1. cubic diberyllium carbide (Fm-3m, no. 225): r2SCAN lattice thermal conductivity along a at 300 K by the Boltzmann equation in r2SCAN 108.89 W/(m K), lattice thermal conductivity along b at 300 K by the Boltzmann equation in r2SCAN 108.89 W/(m K), lattice thermal conductivity along c at 300 K by the Boltzmann equation in r2SCAN 108.89 W/(m K), free path beyond which half of the heat is carried at 300 K by the Boltzmann equation in r2SCAN 62.9 nm, mean lattice thermal conductivity with one isotope of each element at 300 K by the Boltzmann equation in r2SCAN 109.97 W/(m K), share of the heat-carrying phonons' scattering that is by four-phonon collisions at 300 K by the Boltzmann equation in r2SCAN 8.1 % [lab value: thermal conductivity 20.9 W/(m K) (ceramic, 293 to 697 K, hot-pressed or sintered), thermal conductivity 21 W/(m K) (cubic, 293 K)]
2. InGa7Bi8 (F-43m): r²SCAN+rVV10 (remark: without scattering by electrons; metallic, and in good metals electrons carry most of the heat; the lattice part leaves out scattering by electrons, so may be too high) lattice thermal conductivity along a at 300 K by the Boltzmann equation in r2SCAN 9.63 W/(m K), lattice thermal conductivity along b at 300 K by the Boltzmann equation in r2SCAN 9.63 W/(m K), lattice thermal conductivity along c at 300 K by the Boltzmann equation in r2SCAN 9.63 W/(m K), mean lattice thermal conductivity with one isotope of each element at 300 K by the Boltzmann equation in r2SCAN 9.67 W/(m K), lattice thermal conductivity in its best direction at 300 K by the Boltzmann equation in r2SCAN 9.63 W/(m K)
3. Sr4GeI4 (C2/m): r²SCAN+rVV10 lattice thermal conductivity along a at 300 K by the Boltzmann equation in r2SCAN 0.76 W/(m K), lattice thermal conductivity along b at 300 K by the Boltzmann equation in r2SCAN 1.57 W/(m K), lattice thermal conductivity along c at 300 K by the Boltzmann equation in r2SCAN 1.10 W/(m K), free path beyond which half of the heat is carried at 300 K by the Boltzmann equation in r2SCAN 23.5 nm, mean lattice thermal conductivity with one isotope of each element at 300 K by the Boltzmann equation in r2SCAN 1.21 W/(m K), share of the heat-carrying phonons' scattering that is by four-phonon collisions at 300 K by the Boltzmann equation in r2SCAN 9.9 %
4. tetragonal Cd₂SnSe₄ (I-4, no. 82): r²SCAN+rVV10 lattice thermal conductivity along a at 300 K by the Boltzmann equation in r2SCAN 3.69 W/(m K), lattice thermal conductivity along b at 300 K by the Boltzmann equation in r2SCAN 3.69 W/(m K), lattice thermal conductivity along c at 300 K by the Boltzmann equation in r2SCAN 2.46 W/(m K), free path beyond which half of the heat is carried at 300 K by the Boltzmann equation in r2SCAN 45.6 nm, mean lattice thermal conductivity with one isotope of each element at 300 K by the Boltzmann equation in r2SCAN 3.35 W/(m K), share of the heat-carrying phonons' scattering that is by four-phonon collisions at 300 K by the Boltzmann equation in r2SCAN 14.1 %
5. monoclinic Ba₃In₂P₄ (C2/c, no. 15): r²SCAN+rVV10 lattice thermal conductivity along a at 300 K by the Boltzmann equation in r2SCAN 1.70 W/(m K), lattice thermal conductivity along b at 300 K by the Boltzmann equation in r2SCAN 1.61 W/(m K), lattice thermal conductivity along c at 300 K by the Boltzmann equation in r2SCAN 1.44 W/(m K), free path beyond which half of the heat is carried at 300 K by the Boltzmann equation in r2SCAN 47.3 nm, mean lattice thermal conductivity with one isotope of each element at 300 K by the Boltzmann equation in r2SCAN 1.59 W/(m K), share of the heat-carrying phonons' scattering that is by four-phonon collisions at 300 K by the Boltzmann equation in r2SCAN 11.6 %
6. monoclinic silicon ditelluride (C2/c, no. 15): r²SCAN+rVV10 lattice thermal conductivity along a at 300 K by the Boltzmann equation in r2SCAN 1.29 W/(m K), lattice thermal conductivity along b at 300 K by the Boltzmann equation in r2SCAN 0.95 W/(m K), lattice thermal conductivity along c at 300 K by the Boltzmann equation in r2SCAN 0.93 W/(m K), free path beyond which half of the heat is carried at 300 K by the Boltzmann equation in r2SCAN 23.8 nm, mean lattice thermal conductivity with one isotope of each element at 300 K by the Boltzmann equation in r2SCAN 1.08 W/(m K), share of the heat-carrying phonons' scattering that is by four-phonon collisions at 300 K by the Boltzmann equation in r2SCAN 13.0 %
7. rhombohedral dimolybdenum trioxide (R-3c, no. 167): r2SCAN (remark: without scattering by electrons) lattice thermal conductivity along a at 300 K by the Boltzmann equation in r2SCAN 34.46 W/(m K), lattice thermal conductivity along b at 300 K by the Boltzmann equation in r2SCAN 34.46 W/(m K), lattice thermal conductivity along c at 300 K by the Boltzmann equation in r2SCAN 48.45 W/(m K), mean lattice thermal conductivity with one isotope of each element at 300 K by the Boltzmann equation in r2SCAN 43.78 W/(m K), lattice thermal conductivity in its best direction at 300 K by the Boltzmann equation in r2SCAN 48.45 W/(m K)
8. monoclinic Ca₂Si₃O₈ (C2/m, no. 12): r2SCAN lattice thermal conductivity along a at 300 K by the Boltzmann equation in r2SCAN 4.07 W/(m K), lattice thermal conductivity along b at 300 K by the Boltzmann equation in r2SCAN 2.84 W/(m K), lattice thermal conductivity along c at 300 K by the Boltzmann equation in r2SCAN 6.41 W/(m K), free path beyond which half of the heat is carried at 300 K by the Boltzmann equation in r2SCAN 8.5 nm, mean lattice thermal conductivity with one isotope of each element at 300 K by the Boltzmann equation in r2SCAN 4.35 W/(m K), share of the heat-carrying phonons' scattering that is by four-phonon collisions at 300 K by the Boltzmann equation in r2SCAN 24.1 %
9. tetragonal CuAlGeTe₄ (I-4, no. 82): r2SCAN lattice thermal conductivity along a at 300 K by the Boltzmann equation in r2SCAN 5.31 W/(m K), lattice thermal conductivity along b at 300 K by the Boltzmann equation in r2SCAN 5.31 W/(m K), lattice thermal conductivity along c at 300 K by the Boltzmann equation in r2SCAN 5.14 W/(m K), free path beyond which half of the heat is carried at 300 K by the Boltzmann equation in r2SCAN 89.3 nm, mean lattice thermal conductivity with one isotope of each element at 300 K by the Boltzmann equation in r2SCAN 5.37 W/(m K), share of the heat-carrying phonons' scattering that is by four-phonon collisions at 300 K by the Boltzmann equation in r2SCAN 8.3 %
10. tetragonal HfGe₂O₆ (P4₂/mnm, no. 136): r2SCAN lattice thermal conductivity along a at 300 K by the Boltzmann equation in r2SCAN 10.92 W/(m K), lattice thermal conductivity along b at 300 K by the Boltzmann equation in r2SCAN 10.92 W/(m K), lattice thermal conductivity along c at 300 K by the Boltzmann equation in r2SCAN 12.05 W/(m K), free path beyond which half of the heat is carried at 300 K by the Boltzmann equation in r2SCAN 36.1 nm, mean lattice thermal conductivity with one isotope of each element at 300 K by the Boltzmann equation in r2SCAN 11.45 W/(m K), share of the heat-carrying phonons' scattering that is by four-phonon collisions at 300 K by the Boltzmann equation in r2SCAN 3.3 %
11. zinc-blende aluminum monophosphide (F-43m, no. 216): r²SCAN+rVV10 lattice thermal conductivity along a at 300 K by the Boltzmann equation in r2SCAN 105.92 W/(m K), lattice thermal conductivity along b at 300 K by the Boltzmann equation in r2SCAN 105.92 W/(m K), lattice thermal conductivity along c at 300 K by the Boltzmann equation in r2SCAN 105.92 W/(m K), free path beyond which half of the heat is carried at 300 K by the Boltzmann equation in r2SCAN 219.3 nm, mean lattice thermal conductivity with one isotope of each element at 300 K by the Boltzmann equation in r2SCAN 105.92 W/(m K), share of the heat-carrying phonons' scattering that is by four-phonon collisions in r2SCAN with dispersion forces at 300 K 8.5 % [lab value: thermal conductivity 92 W/(m K) (cubic), thermal conductivity 0.9 W/(cm K) (zincblende)]
12. chalcopyrite lithium selenoindate: r2SCAN lattice thermal conductivity along a at 300 K by the Boltzmann equation in r2SCAN 6.31 W/(m K), lattice thermal conductivity along b at 300 K by the Boltzmann equation in r2SCAN 6.31 W/(m K), lattice thermal conductivity along c at 300 K by the Boltzmann equation in r2SCAN 8.55 W/(m K), free path beyond which half of the heat is carried at 300 K by the Boltzmann equation in r2SCAN 109.4 nm, mean lattice thermal conductivity with one isotope of each element at 300 K by the Boltzmann equation in r2SCAN 7.23 W/(m K), share of the heat-carrying phonons' scattering that is by four-phonon collisions at 300 K by the Boltzmann equation in r2SCAN 17.2 % [lab value: LiInSe2 (Pna21): thermal conductivity 4.9 W/(m K) (295 K)]
13. monoclinic strontium monoaluminate (P2₁, no. 4): r2SCAN lattice thermal conductivity along a at 300 K by the Boltzmann equation in r2SCAN 2.85 W/(m K), lattice thermal conductivity along b at 300 K by the Boltzmann equation in r2SCAN 2.51 W/(m K), lattice thermal conductivity along c at 300 K by the Boltzmann equation in r2SCAN 2.82 W/(m K), free path beyond which half of the heat is carried at 300 K by the Boltzmann equation in r2SCAN 30.6 nm, mean lattice thermal conductivity with one isotope of each element at 300 K by the Boltzmann equation in r2SCAN 2.73 W/(m K), share of the heat-carrying phonons' scattering that is by four-phonon collisions at 300 K by the Boltzmann equation in r2SCAN 9.5 %
14. orthorhombic magnesium indate (Imma, no. 74): r2SCAN lattice thermal conductivity along a at 300 K by the Boltzmann equation in r2SCAN 19.26 W/(m K), lattice thermal conductivity along b at 300 K by the Boltzmann equation in r2SCAN 21.55 W/(m K), lattice thermal conductivity along c at 300 K by the Boltzmann equation in r2SCAN 18.14 W/(m K), free path beyond which half of the heat is carried at 300 K by the Boltzmann equation in r2SCAN 161.6 nm, mean lattice thermal conductivity with one isotope of each element at 300 K by the Boltzmann equation in r2SCAN 19.73 W/(m K), share of the heat-carrying phonons' scattering that is by four-phonon collisions at 300 K by the Boltzmann equation in r2SCAN 3.4 %
15. coesite (silicon(IV) oxide): r²SCAN+rVV10 lattice thermal conductivity along a at 300 K by the Boltzmann equation in r2SCAN 8.42 W/(m K), lattice thermal conductivity along b at 300 K by the Boltzmann equation in r2SCAN 6.61 W/(m K), lattice thermal conductivity along c at 300 K by the Boltzmann equation in r2SCAN 8.50 W/(m K), free path beyond which half of the heat is carried at 300 K by the Boltzmann equation in r2SCAN 31.8 nm, mean lattice thermal conductivity with one isotope of each element at 300 K by the Boltzmann equation in r2SCAN 8.30 W/(m K), share of the heat-carrying phonons' scattering that is by four-phonon collisions at 300 K by the Boltzmann equation in r2SCAN 16.7 % [lab value: SiO2 (P3121): thermal conductivity 10.4 W/(m K) (single crystal, along c, 300 K, TPRC recommended value from compiled measurements); SiO2 (α-quartz, P3121): thermal conductivity 6.8 W/(m K) (single crystal, in the basal plane, 273 K)]
16. kyanite (Al₂SiO₅): r2SCAN lattice thermal conductivity along a at 300 K by the Boltzmann equation in r2SCAN 24.41 W/(m K), lattice thermal conductivity along b at 300 K by the Boltzmann equation in r2SCAN 22.03 W/(m K), lattice thermal conductivity along c at 300 K by the Boltzmann equation in r2SCAN 24.09 W/(m K), free path beyond which half of the heat is carried at 300 K by the Boltzmann equation in r2SCAN 85.9 nm, mean lattice thermal conductivity with one isotope of each element at 300 K by the Boltzmann equation in r2SCAN 23.49 W/(m K), share of the heat-carrying phonons' scattering that is by four-phonon collisions at 300 K by the Boltzmann equation in r2SCAN 2.1 % [lab value: thermal conductivity 14.2 W/(m K) (kyanite, polycrystal, 298 K), thermal conductivity 14.18 W/(m K) (kyanite, 295 K)]
17. hexagonal ScGaO₃ (P6₃cm, no. 185): r2SCAN lattice thermal conductivity along a at 300 K by the Boltzmann equation in r2SCAN 12.78 W/(m K), lattice thermal conductivity along b at 300 K by the Boltzmann equation in r2SCAN 12.78 W/(m K), lattice thermal conductivity along c at 300 K by the Boltzmann equation in r2SCAN 13.27 W/(m K), free path beyond which half of the heat is carried at 300 K by the Boltzmann equation in r2SCAN 58.1 nm, mean lattice thermal conductivity with one isotope of each element at 300 K by the Boltzmann equation in r2SCAN 13.21 W/(m K), share of the heat-carrying phonons' scattering that is by four-phonon collisions at 300 K by the Boltzmann equation in r2SCAN 3.6 %
18. monoclinic zinc pyroarsenate (C2/c, no. 15): r2SCAN lattice thermal conductivity along a at 300 K by the Boltzmann equation in r2SCAN 1.85 W/(m K), lattice thermal conductivity along b at 300 K by the Boltzmann equation in r2SCAN 2.32 W/(m K), lattice thermal conductivity along c at 300 K by the Boltzmann equation in r2SCAN 2.88 W/(m K), free path beyond which half of the heat is carried at 300 K by the Boltzmann equation in r2SCAN 19.7 nm, mean lattice thermal conductivity with one isotope of each element at 300 K by the Boltzmann equation in r2SCAN 2.41 W/(m K), share of the heat-carrying phonons' scattering that is by four-phonon collisions at 300 K by the Boltzmann equation in r2SCAN 27.8 %
19. chalcopyrite ZnSiAs2 (I-42d): r²SCAN+rVV10 lattice thermal conductivity along a at 300 K by the Boltzmann equation in r2SCAN 23.58 W/(m K), lattice thermal conductivity along b at 300 K by the Boltzmann equation in r2SCAN 23.58 W/(m K), lattice thermal conductivity along c at 300 K by the Boltzmann equation in r2SCAN 21.09 W/(m K), free path beyond which half of the heat is carried at 300 K by the Boltzmann equation in r2SCAN 275.0 nm, mean lattice thermal conductivity with one isotope of each element at 300 K by the Boltzmann equation in r2SCAN 23.67 W/(m K), share of the heat-carrying phonons' scattering that is by four-phonon collisions at 300 K by the Boltzmann equation in r2SCAN 10.2 % [lab value: thermal conductivity 0.14 W/(cm K), or 14 W/(m K) (300 K)]
20. monoclinic ordered ZnSiSb₀.₅As₁.₅ (C2, no. 5): r2SCAN lattice thermal conductivity along a at 300 K by the Boltzmann equation in r2SCAN 16.41 W/(m K), lattice thermal conductivity along b at 300 K by the Boltzmann equation in r2SCAN 15.77 W/(m K), lattice thermal conductivity along c at 300 K by the Boltzmann equation in r2SCAN 17.39 W/(m K), free path beyond which half of the heat is carried at 300 K by the Boltzmann equation in r2SCAN 223.4 nm, mean lattice thermal conductivity with one isotope of each element at 300 K by the Boltzmann equation in r2SCAN 17.08 W/(m K), share of the heat-carrying phonons' scattering that is by four-phonon collisions at 300 K by the Boltzmann equation in r2SCAN 9.5 %
21. Mg2Ga2Se4S (P-3m1): r²SCAN+rVV10 lattice thermal conductivity along a at 300 K by the Boltzmann equation in r2SCAN 6.40 W/(m K), lattice thermal conductivity along b at 300 K by the Boltzmann equation in r2SCAN 6.40 W/(m K), lattice thermal conductivity along c at 300 K by the Boltzmann equation in r2SCAN 0.99 W/(m K), free path beyond which half of the heat is carried at 300 K by the Boltzmann equation in r2SCAN 31.1 nm, mean lattice thermal conductivity with one isotope of each element at 300 K by the Boltzmann equation in r2SCAN 4.69 W/(m K), share of the heat-carrying phonons' scattering that is by four-phonon collisions at 300 K by the Boltzmann equation in r2SCAN 8.2 %
22. orthorhombic Ga₂AlN₃ (Imm2, no. 44): r2SCAN lattice thermal conductivity along a at 300 K by the Boltzmann equation in r2SCAN 149.66 W/(m K), lattice thermal conductivity along b at 300 K by the Boltzmann equation in r2SCAN 113.80 W/(m K), lattice thermal conductivity along c at 300 K by the Boltzmann equation in r2SCAN 116.79 W/(m K), free path beyond which half of the heat is carried at 300 K by the Boltzmann equation in r2SCAN 377.4 nm, mean lattice thermal conductivity with one isotope of each element at 300 K by the Boltzmann equation in r2SCAN 136.74 W/(m K), share of the heat-carrying phonons' scattering that is by four-phonon collisions at 300 K by the Boltzmann equation in r2SCAN 2.4 %
23. perovskite Mn₂CrSbO₆: r2SCAN (remark: without scattering by spins) lattice thermal conductivity along a at 300 K by the Boltzmann equation in r2SCAN 3.99 W/(m K), lattice thermal conductivity along b at 300 K by the Boltzmann equation in r2SCAN 3.81 W/(m K), lattice thermal conductivity along c at 300 K by the Boltzmann equation in r2SCAN 4.48 W/(m K), mean lattice thermal conductivity with one isotope of each element at 300 K by the Boltzmann equation in r2SCAN 4.23 W/(m K), lattice thermal conductivity in its best direction at 300 K by the Boltzmann equation in r2SCAN 4.88 W/(m K)
24. chalcopyrite CuAlSe2 (I-42d): r2SCAN lattice thermal conductivity along a at 300 K by the Boltzmann equation in r2SCAN 5.46 W/(m K), lattice thermal conductivity along b at 300 K by the Boltzmann equation in r2SCAN 5.46 W/(m K), lattice thermal conductivity along c at 300 K by the Boltzmann equation in r2SCAN 6.00 W/(m K), free path beyond which half of the heat is carried at 300 K by the Boltzmann equation in r2SCAN 134.2 nm, mean lattice thermal conductivity with one isotope of each element at 300 K by the Boltzmann equation in r2SCAN 5.68 W/(m K), share of the heat-carrying phonons' scattering that is by four-phonon collisions at 300 K by the Boltzmann equation in r2SCAN 15.9 %